Ge2N2O in Cmc21, orthorhombic by PBE -> mass per unit volume 4.375 g/cm3, mean NN distance 1.816 Å, cell parameter a 9.459 Å, unit cell dimension b 5.850 Å, c lattice constant 5.193 Å, average nearest-neighbor distance at the 4-coordinate Ge site 1.841 Å [experiment: a = 9.312, b = 5.755, c = 5.105 Å (time-of-flight neutron diffraction, on the paper's own axes)]
CuZr in Cm, monoclinic by PBE -> average DOS within approximately ±0.2 eV of the Fermi level 1.001 states/eV per atom
Pb3ZrTi2O9 in Pmm2, orthorhombic, +0.5% biaxial strain parallel to (001) by PBEsol -> d_max from Ti to its first coordination shell 2.021 Å, ε_⊥ (normal to the (001) plane) -0.921 %
ReAg in Pm-3m, cubic by RPBE (remark: without LO-TO splitting) -> highest Γ-point phonon frequency 188 cm^-1
Pb6CdZnSe8 in P2/m, monoclinic by GFN1-xTB (tight binding) (remark: without LO-TO splitting) -> highest Γ-point phonon frequency 190 cm^-1
FeSiAs in F-43m by LDA -> B_0 163 GPa
Mo3C in Pnma, orthorhombic by WC (remark: doubtful: it includes the strain energy of another functional's geometry) -> heat of formation -0.04 eV per atom
GeSi7 in Cm, monoclinic, using the SnSi7 cell parameters by AM05 -> calculated energy gap 0.41 eV
MgCdTe2 in P4/mmm, tetragonal, ε_[001] = -1%, uniaxial by r2SCAN -> lowest Γ-point phonon frequency excluding acoustic modes (imaginary reported as negative) 31.21 cm^-1
WTiO4 in P-421m, tetragonal, +4.5% biaxial strain parallel to (001) by CHGNet 0.3.0 (machine-learned potential) (remark: doubtful: it relaxed to a cell whose proportions differ from the given one's by over 8%) -> atomic volume 12.0 Å³/atom
Ti2CrCN2 in P3m1, trigonal by MACE-MPA-0 (machine-learned potential) -> B_0 259 GPa
potassium hexabromostannate (K2SnBr6) in P21/c, monoclinic by r2SCAN -> calculated energy gap 2.17 eV
Na6SbBi in P-6m2, hexagonal by SevenNet-0 (machine-learned potential) -> elastic stiffness constant C44 5.54 GPa, Poisson's ratio ν_H in the Hill approximation 0.339, longitudinal wave speed c_L in a polycrystal 2.822 km s⁻¹, transverse elastic wave velocity in the polycrystal 1.393 km s⁻¹, Debye characteristic temperature from elastic data 148.3 K
Sr2ZrHfO6 in P4/mmm by PBE -> CBM effective mass 0.52 m_0
Li6SbBi in R-3m, rhombohedral by PET-OMAD-S+D3(BJ) (machine-learned potential) -> lowest Γ-point phonon frequency excluding acoustic modes (imaginary reported as negative) 62.05 cm^-1
beta-magnesium arsenide in P-3m1, trigonal, +1% biaxial strain parallel to (10-10) by HSE06@PBE (remark: doubtful: the k-points may have missed a band edge, or a crossing of bands) -> calculated energy gap 1.47 eV [experiment: unstrained Mg3As2 (cubic, Ia-3): band gap 2.6 eV]
GaAlAsSb in Pm, monoclinic by LAK (remark: doubtful: it includes the strain energy of another functional's geometry) -> heat of formation -0.34 eV per atom
CdSnO2 in P21/m, monoclinic, at 2 GPa by r2SCAN -> cell parameter a 5.055 Å, unit cell dimension b 3.461 Å, c lattice constant 7.724 Å, mass per unit volume 6.574 g/cm3, mean NN distance 2.109 Å, shortest O–neighbor distance in the first coordination shell 2.039 Å
In3GaTeSe3 in Pm, monoclinic by PBE+D3(BJ) -> lowest Γ-point phonon frequency excluding acoustic modes (imaginary reported as negative) 38.18 cm^-1
Pb3GeO4 in Cm, monoclinic by rVV10 -> atomic volume 18.4 Å³/atom
lanthanum niobate (LaNbO4) in P-4m2, tetragonal by r2SCAN -> atomic volume 12.6 Å³/atom [experiment: LaNbO4 (C2/c): volume 13.95 Å³/atom (diffraction)]
CoCuAl in P3m1, trigonal by MACE-MPA-0 (machine-learned potential) (remark: without LO-TO splitting) -> highest Γ-point phonon frequency 283 cm^-1
NaNbS2 in P63/mmc, hexagonal, -2.25% biaxial strain parallel to (0001) by PBE -> lowest Γ-point phonon frequency excluding acoustic modes (imaginary reported as negative) 52.07 cm^-1
Zn4Te3S in P-43m, cubic, -0.8% biaxial strain parallel to (001) by Stillinger-Weber (force field) -> ΔE vs. the undeformed cell 1.012 meV atom⁻¹, avg. in-plane stress (+ = tension) -0.792 GPa